Computed values

Task: estimate the rSCAN result for MoW2VS8 (P3m1, #156) (under an applied pressure of 2 GPa).
Answer: net magnetic moment 0.08 μB per atom

Task: estimate the PBEsol result for MgLi4 (C2/m, #12) (biaxial ε∥ = +3%, (001) plane).
Answer: volume 21.1 Å³ per atom

Task: estimate the B3LYP result for SnCSi6 (P-42m, #111) (uniaxial [001] strain of +0.75%) (remark: doubtful: the k-points may have missed a band edge, or a crossing of bands).
Answer: calculated smallest direct gap 0.835 eV

Task: estimate the PBEsol result for SnRuSr2O6 (P4/mmm, #123) (remark: not the ground state).
Answer: density of states within about 0.2 eV of the Fermi level 0.370 states/eV per atom and largest spin moment on one atom 1.073 μB

Q: What does MACE-MPA-0 (machine-learned potential) give for SnMnO4 (Cmmm, #65)?
A: The volume is 11.2 Å³ per atom.

Q: What does SevenNet-l3i5+D3(BJ) (machine-learned potential) give for Ti2BaCaO6 (P4/mmm, #123)?
A: The formation energy is -3.17 eV per atom.

Task: estimate the PBE+D3(BJ) result for AuAg2Sn3 (Cmmm).
Answer: density of states within about 0.2 eV of the Fermi level 0.387 states/eV per atom

Task: estimate the PBE result for CrMoN2 (R-3m) (on the lattice of TiMoN2).
Answer: density of states within about 0.2 eV of the Fermi level 0.595 states/eV per atom, mean Fermi velocity 3.744 10⁵ m/s, spin polarisation near the Fermi level 37.65 % and largest spin moment on one atom 2.343 μB

Task: estimate the r2SCAN result for PbSn2Si (P-4m2, #115).
Answer: density 6.058 g/cm³, mean distance to the nearest neighbour 2.713 Å, lattice constant a 4.475 Å, lattice constant c 6.470 Å and mean distance from the Pb site to its 4 nearest neighbours 2.868 Å

Experimentally, unstrained TiBaO3 (Amm2) has a volume of 12.87 Å³/atom (diffraction).
Task: estimate the rigid-ion Morse (force field) result for orthorhombic TiBaO3 (biaxial ε∥ = -2.4%, (001) plane) (remark: doubtful).
Answer: volume 12.4 Å³ per atom

Q: What does LDA give for HgBaO2 (R-3m, #166) (uniaxial [1-100] strain of +1.6%)?
A: The energy relative to the unstrained cell is 0.649 meV/atom and the uniaxial stress, positive in tension is 0.610 GPa.

Task: estimate the PBE+U result for MnPd3Rb2O6 (R-3m, #166).
Answer: volume 17.5 Å³ per atom

Task: estimate the PBEsol result for Pb2ScAu (Fm-3m, #225).
Answer: calculated band gap 0.00 eV

Q: What does PBEsol give for 2H-SiC (starting from the wurtzite structure)?
A: The energy relative to the R3m structure is 2.84 meV/atom.

Q: What does HSE06 give for β-NaS (P63/mmc, #194)?
A: The calculated band gap is 2.37 eV.

When ZnS (P63mc) is measured, the volume is 19.81 Å³/atom (diffraction).
Task: estimate the PBE+D3(BJ) result for wurtzite ZnS (P63mc, #186).
Answer: volume 19.6 Å³ per atom

Q: What does PBE give for Fe3Co2Ni (P4/mmm) (+3% uniaxial strain along [001], other dimensions held)?
A: The calculated band gap is 0.00 eV.

Q: What does PBE give for Sn2GeSiO8 (Cmm2, #35)?
A: The mean electron effective mass is 0.22 electron masses.

Task: estimate the MACE-MPA-0 (machine-learned potential) result for Sn2Au3Ag3 (P-6m2, #187).
Answer: volume 19.6 Å³ per atom

Task: estimate the PET-MAD-S 1.6+D3(BJ) (machine-learned potential) result for normal spinel Ga2MgO4 (biaxial ε∥ = +3%, (001) plane).
Answer: energy relative to the unstrained cell 10.25 meV/atom and mean in-plane stress, positive in tension 5.205 GPa

Q: What does PBEsol give for NiPdCo6 (Pm, #6) (biaxial ε∥ = -1.5%, (001) plane) (remark: doubtful)?
A: The energy relative to the unstrained cell is 8.104 meV/atom.

Q: What does PET-OMat-S (machine-learned potential) give for MnFeNi6 (P4/mmm) (-2% biaxial strain in the (001) plane)?
A: The volume is 10.9 Å³ per atom.

Q: What does PBE give for TaTiN2 (P4/mmm, #123)?
A: The density of states within about 0.2 eV of the Fermi level is 0.465 states/eV per atom and the mean Fermi velocity is 7.801 10⁵ m/s.

Task: estimate the MACE-MPA-0 (machine-learned potential) result for Ni3CoSi8 (Pmmm, #47) (uniaxial [001] strain of +3.6%).
Answer: volume 13.5 Å³ per atom

Task: estimate the PBE result for spinel WNa2O4.
Answer: mean electron effective mass 0.54 electron masses

Q: What does WC give for LiInO (P4/mmm, #123)?
A: The volume is 13.5 Å³ per atom.

Q: What does PBE give for Al4AsSb3 (Cmmm, #65)?
A: The density of states within about 0.2 eV of the Fermi level is 0.467 states/eV per atom.

Q: What does PBEsol give for SnAlSr (P-6m2, #187) (in the SrAlGe lattice) (remark: without LO-TO splitting)?
A: The highest zone-center phonon frequency is 418 cm⁻¹.

When ZrSiO4 (phase not stated) is measured, the electronic permittivity is 3.8 (refractive index squared). When ZrSiO4 (zircon, I41/amd) is measured, the refractive index is 1.92 (at 589 nm, 298 K) and the size of the birefringence is 0.059 (at 589 nm, high type).
Q: What does PBEsol give for ZrSiO4 (F-43m, #216)?
A: The lowest optical phonon at the zone centre (negative if imaginary) is 48.66 cm⁻¹, the mean electronic relative permittivity is 2.317, the long-wavelength refractive index (mean over directions) is 1.522 and the birefringence (extraordinary less ordinary index) is 0.000.

Q: What does HSE06@PBE give for SrBaSb4O12 (P2/m, #10) (uniaxial [100] strain of +2.25%)?
A: The calculated band gap is 4.51 eV.

Experimentally, TiHfO4 (orthorhombic, Pbcn) has an optical gap of 3.42 eV (nanostructure, nanocrystalline sputtered film, allowed indirect transition, optical transmission).
Task: estimate the PBEsol result for TiHfO4 (Pmc21, #26).
Answer: calculated band gap 2.75 eV

Task: estimate the HSE06@PBE result for SnSiO4 (C2, #5).
Answer: calculated band gap 4.14 eV